DFT results

Al2Se3 (Cc, no. 9), neutral He interstitial defect (He_i), 30 atoms/cell
functional: HSE06@PBE
calculated largest gap near EF: 2.885 eV
calculated HOMO-LUMO energy gap ΔEHL: 2.885 eV
measured: undoped Al2Se3 (Cc): band gap 3.1 eV

N4Sn3 (P31c, no. 159), S on the N site (SN) (site 4 of 4), site fraction 1/16
functional: LAK
calculated largest gap near EF: 0.710 eV
calculated HOMO-LUMO energy gap ΔEHL: 0.000 eV
measured: undoped N4Sn3 (γ, spinel, Fd-3m): band gap 1.6 eV (direct, approximate)

Ge11Si (P1, no. 1), neutral Si antisite on the Ge site (SiGe) (site 11 of 11), 24 atoms/cell
functional: HSE06 hybrid DFT
calculated largest gap near EF: 0.672 eV
calculated HOMO-LUMO energy gap ΔEHL: 0.672 eV

MgMn4O6 (P-1, no. 2), neutral F interstitial defect (F_i), 33 atoms/cell
functional: HSE03
calculated largest gap near EF: 1.823 eV
calculated HOMO-LUMO energy gap ΔEHL: 1.823 eV
cell spin magnetic moment: 5 μB
largest single-site spin moment (m_max): 3.975 μB

InAl4P3As2 (R3m)
functional: HSE06 hybrid DFT
calculated largest gap near EF: 1.962 eV
calculated HOMO-LUMO energy gap ΔEHL: 1.962 eV

InGaS3 (R3c)
functional: optB86b-vdW
calculated largest gap near EF: 0.267 eV
calculated HOMO-LUMO energy gap ΔEHL: 0.267 eV
measured: InGaS3 (P61): band gap 2.73 eV (imaging spectroscopic ellipsometry)

Mg3S2Se (P3m1, no. 156), P on the S site (PS) (site 2 of 2), site fraction 1/8
functional: PW91
calculated largest gap near EF: 2.375 eV
calculated HOMO-LUMO energy gap ΔEHL: 0.000 eV

GeN4Si2 (Cc, no. 9)
functional: SCAN
calculated largest gap near EF: 3.859 eV
calculated HOMO-LUMO energy gap ΔEHL: 3.859 eV